With DFT (r2SCAN), we obtain for Cu2FeSnS4 (I-42m) a magnetic moment of 0.5 μB/atom.
Calculations on ordered Au2S0.5Se0.5 (#38) with DFT-PBE yield a volume of 26 Å³/atom.
Calculations on ScIn2N3 (#36) (+1% uniaxial strain along [001]) with hybrid DFT (HSE06) yield a calculated band gap of 2.5 eV.
Calculations on CoNi4Si10 (I4/mmm) (-3% uniaxial strain along [100], other dimensions held) with DFT (LDA) yield a calculated band gap of 0.0 eV.
Calculations on Rb2SrPbBr6 (P21/c) (-2.4% uniaxial strain along [100]) with DFT (LDA) yield a hole mass (harmonic mean over directions) of 0.502 m_e.
Calculations on Ge2ZrHfO6 (#25) with DFT-PBEsol yield a density of 6.228 g/cm³, a mean distance to the nearest neighbour of 2.046 Å, a lattice constant a of 3.996 Å, a lattice constant b of 7.997 Å, a lattice constant c of 4.263 Å and a mean distance from the Hf site to its first shell of neighbours of 1.919 Å.
Calculations on Li4TaIr3O8 (#166) with vdW-DF2 yield a density of states within about 0.4 eV of the Fermi level of 0.319 states/eV per atom, a spin polarisation near the Fermi level of 63.29 % and a largest spin moment on one atom of 0.491 μB.
With PBE0, we obtain for rubidium bromide (RbBr) (#194) a calculated smallest direct gap of 5.878 eV. When RbBr (Fm-3m) is measured, the band gap is 7.7 eV (single crystal).
Calculations on Ag2F (P-3m1) with PET-OMAD-S (machine-learned potential) yield a volume of 14 Å³/atom. Measurements on it find a volume of 14.56 Å³/atom (diffraction).
Calculations on gamma-silicon nitride with DFT-PBEsol (remark: without LO-TO splitting) yield a highest zone-center phonon of 953 cm-1. Experiment gives Si3N4 (P63/m) a highest zone-centre phonon of 1047 cm⁻¹ (Raman).
With PET-MAD-S 1.6 (machine-learned potential), we obtain for KAgGeS3 (#4) a shear modulus (Hill average) of 7.20 GPa, a Young's modulus (Hill average) of 19.58 GPa, a Poisson's ratio (Hill average) of 0.359, a longitudinal speed of sound in a polycrystal of 3.091 km/s, a transverse speed of sound in a polycrystal of 1.449 km/s and an elastic Debye temperature of 165.1 K.
Calculations on KCrF4 (#227) with DFT (r2SCAN) yield a largest spin moment on one atom of 2.930 μB.
With DFT-PBEsol, we obtain for 3R-copper scandium oxide a bulk modulus of 149 GPa.
With DFT-PBEsol, we obtain for a sheet of ordered W0.5Mo0.5Se2 an ionization potential of 5.2 eV.
Calculations on ordered In0.75Ga0.25P (#160) with DFT (r2SCAN) yield a volume of 24 Å³/atom.
Calculations on a sheet of Nb3Se4S2 with PW91 yield a density of states within about 0.2 eV of the Fermi level of 0.607 states/eV per atom.
Calculations on TiTaSi4 (#22) (-2% biaxial strain in the (010) plane) with DFT (r2SCAN) yield a longest distance from Si to its first shell of neighbours of 3.231 Å and a strain normal to the (010) plane of 0.639 %.
With DFT-PBE, we obtain for YFe2Al10 (#63) a volume of 16 Å³/atom.
With DFT-PBEsol, we obtain for Pt2ZnSn (#216) (at 4 GPa) a lattice constant a of 6.340 Å, a density of 14.97 g/cm³, a mean distance to the nearest neighbour of 2.745 Å, a shortest distance from Sn to its first shell of neighbours of 2.745 Å, a longest distance from Sn to its first shell of neighbours of 2.745 Å and a change in volume of -2.295 %.
Calculations on Hf4Zr2CP5 (#8) with DFT (r2SCAN) yield a density of 8.586 g/cm³, a mean distance to the nearest neighbour of 2.487 Å, a lattice constant a of 18.89 Å, a lattice constant b of 3.612 Å, a lattice constant c of 6.381 Å and a β of the conventional cell of 109.2 °.
With DFT-PBE, we obtain for MnFePt2 (Pmmm) (remark: not the ground state) a density of states within about 0.2 eV of the Fermi level of 0.835 states/eV per atom, a mean Fermi velocity of 3.550 10⁵ m/s, a spin polarisation near the Fermi level of -40.47 % and a largest spin moment on one atom of 3.678 μB.
With PET-OMat-S (machine-learned potential), we obtain for Nb2MoRu9 (#123) (-4.5% biaxial strain in the (110) plane, other dimensions held) an energy relative to the unstrained cell of 133.8 meV/atom and a mean in-plane stress, positive in tension of -36.86 GPa.
With DFT-PBEsol, we obtain for Pb3Se2Te (#139) a calculated smallest direct gap of 0.194 eV.
With DFT-PBEsol, we obtain for Pb2GaNbO6 (#123) (+1% biaxial strain in the (100) plane) a lattice constant c of 8.015 Å, a density of 8.810 g/cm³, a mean distance to the nearest neighbour of 2.112 Å, a shortest distance from O to its first shell of neighbours of 1.973 Å, a longest distance from O to its first shell of neighbours of 2.030 Å and a strain normal to the (100) plane of -0.674 %.